DFT results

crystal, space group, case, experiment, theory, result
YSc(BO₃)₂, "R3̄, no. 148", -, -, r²SCAN, density 3.83 g/cm³; energy above competing phases 11 meV/atom; cohesive energy 7.07 eV/atom
Ir2Pt6BeSi3, Cmmm, -, -, r²SCAN, "least Grüneisen parameter of a zone-centre line above 50 cm⁻¹ 1.45; highest zone-centre line's Grüneisen parameter 2.17; highest zone-centre line's slope with pressure 4.31 cm⁻¹ per GPa; highest vibration at Γ, without the longitudinal shift 477 cm⁻¹; highest Raman-active line's slope with pressure 1.77 cm⁻¹ per GPa; bulk modulus under hydrostatic pressure 240 GPa"
AlTi₂AsO₈, "I4̄2d, no. 122", (110) facet, -, r²SCAN, ionization energy 7.44 eV
Li₄CdZnS₄, "P4̄2m, no. 111", -, -, r2SCANh, calculated least direct gap 3.55 eV; density 3.06 g/cm³; energy above competing phases 92 meV/atom
LiPt2Ga4, R-3m, -, -, r²SCAN, density 10.28 g/cm³; energy above competing phases -18 meV/atom; states at Fermi level 0.32 per eV per atom
VF₄, "Pmna, no. 53", -, VF4 (hexagonal): formation enthalpy -1403.3 kJ/mol (298 K), r2SCAN+U+rVV10, formation energy -2.97 eV per atom
InSb₂S₄I, "C2/m, no. 12", -, -, r2SCAN+rVV10, static dielectric constant 50.1
Ti3Ta6O14, P-1, -, -, r2SCAN+U, density 8.63 g/cm³; energy above competing phases 135 meV/atom; states at Fermi level 0.12 per eV per atom
NiNb₂O₆, "Pbcn, no. 60", -, band gap 2.2 eV (columbite-type orthorhombic), r2SCAN+U, calculated least direct gap 2.70 eV
Ni₅Al₄Ge, "R3̄m, no. 166", -, -, r²SCAN, volume 11.8 Å³ per atom
Y₂BiTe, "P6₃/mmc, no. 194", spin-orbit: if heavy, -, "the bands' velocities (r2SCAN, with PBEsol's spin-orbit correction)", "plasma energy in r2SCAN, with any correction for spin-orbit coupling 3.28 eV"
NiO₂, "C2/m, no. 12", -, -, r²SCAN, density 5.70 g/cm³; cohesive energy 4.27 eV/atom
Ba₇Ca₂Mn₅O₂₀, "R3̄m, no. 166", -, -, r2SCAN+U, calculated band gap 0.81 eV
B₂O₃, "Cm, no. 8", -, "B2O3 (α, hexagonal, P3121): band gap 9.0 eV", HSE, calculated band gap 8.30 eV
ordered MgSe₀.₅S₀.₅, "Pna2₁, no. 33", (120) facet, -, r²SCAN, surface energy 0.56 J/m²
In3Br4, Pm-3m, no spin, -, r2SCAN+rVV10, density 4.71 g/cm³; cohesive energy 2.65 eV/atom; states at Fermi level 0.367 per eV per atom
LiAl(CN2)2, I-42d, (101) surface, -, r²SCAN, surface energy 0.70 J/m²
Re3ON, P-3m1, -, -, r²SCAN, volume 11.8 Å³ per atom
rock-salt SrTe, Fm-3m, -, smallest direct gap 3.6 eV (optical spectroscopy), HSE, calculated band gap 2.44 eV
Nb3Be2Ga2Si2, Immm, -, -, r²SCAN, bulk modulus 162 GPa
K2InGaSn4, Cc, -, -, r²SCAN, shear modulus 28 GPa
ZnCoFeO₄, "Imma, no. 74", -, -, r2SCAN+U, density 5.47 g/cm³
CaHgTi₂O₆, "Ama2, no. 40", -, -, r2SCANh, calculated least direct gap 3.36 eV; density 6.41 g/cm³
ZnBe₄Se₅, "R3m, no. 160", -, -, r2SCAN+rVV10, formation energy -0.89 eV per atom